Compound & Symmetry & Functional & Volume [Å³/atom] & lab value \\
\hline
NaBa4Sb3O12 & Im-3m & r²SCAN & 14.3 & volume = 14.18 Å³/atom (298 K, diffraction) \\
CoSr$_{3}$O$_{5}$ & I4/mcm, tetragonal & r2SCAN+U & 14.7 & - \\
cadmium diphosphide & I4$_{1}$22, tetragonal & r²SCAN & 22.4 & CdP2 (Pna21): volume = 23.07 Å³/atom (diffraction) \\
Ta$_{4}$Sr$_{5}$O$_{15}$ & P$\bar{3}$m1, trigonal & r²SCAN & 13.3 & - \\
Ti$_{3}$AgS$_{6}$ & P$\bar{3}$1c, trigonal & r²SCAN & 19.6 & - \\
Nd$_3$AgSiS$_7$ & P6$_3$ & r²SCAN & 22.2 & - \\
MoB & I41/amd & r²SCAN & 10.3 & volume = 10.23 Å³/atom (diffraction) \\
NaErPO$_{4}$F & C2/m, monoclinic & r²SCAN & 11.7 & volume = 11.95 Å³/atom (diffraction) \\
alpha-ZnP2 & P43212 & r²SCAN & 19.7 & volume = 19.99 Å³/atom (diffraction) \\
potassium lanthanum sulfide & R$\bar{3}$m, rhombohedral & r2SCAN+rVV10 & 28.7 & volume = 28.79 Å³/atom (300 K, diffraction) \\
A15 Mo$_{3}$Ge & Pm$\bar{3}$n, cubic & r²SCAN & 15.0 & - \\
CsPt2Se3 & R-3m & r2SCAN+rVV10 & 27.9 & - \\
ZnNi3O7 & R-3 & r2SCAN+U & 10.0 & - \\
SrBa$_{2}$BN$_{3}$ & P4/mmm, tetragonal & r²SCAN & 19.8 & - \\
Sb$_{2}$Se$_{2}$S & R3m, rhombohedral & r2SCAN+rVV10 & 26.2 & - \\
Bi3O4Cl & C2/c & r²SCAN & 19.1 & volume = 18.66 Å³/atom (293 K, diffraction) \\